Simulation summary

Compound & Symmetry & System & Method & Volume [Å³ per atom] & experimental value \\
\hline
AlBN₂ & P-4m2, No. 115 & ε_biax = +1.5% in the (001) plane & PBEsol & 8 & - \\
NbMoCSi & P3m1, No. 156 & - & r²SCAN & 13 & - \\
Ca₂ZnN₂ & I4/mmm, No. 139 & - & PBEsol & 16 & volume 16.26 Å³/atom (diffraction) \\
InAl₂As₃ & P3m1, No. 156 & - & PBE & 25 & - \\
CuRhO₂ & R-3m, No. 166 & - & PET-OMAD-S (machine-learned potential) & 10 & volume 11.71 Å³/atom (diffraction) \\
Al4P3N & R3m & - & r²SCAN & 18 & - \\
AlBAs₂ & P-4m2, No. 115 & - & PET-MAD-S 1.6 (machine-learned potential) & 18 & - \\
rock salt lithium bromide & Fm-3m, No. 225 & - & PBEsol & 20 & volume 20.81 Å³/atom (diffraction) \\
rock salt calcium sulphide & Fm-3m, No. 225 & ε_biax = +1.6% in the (001) plane & PBEsol & 23 & unstrained CaS (Fm-3m): volume 23.03 Å³/atom (diffraction) \\
GaAlP2 & P3m1 & - & PBEsol+D3 & 20 & - \\
NiAgAl & I4mm, No. 107 & - & PBEsol & 14 & - \\
NaCl-type caesium iodide & - & - & PBEsol & 56 & CsI (Pm-3m): volume 47.62 Å³/atom (diffraction) \\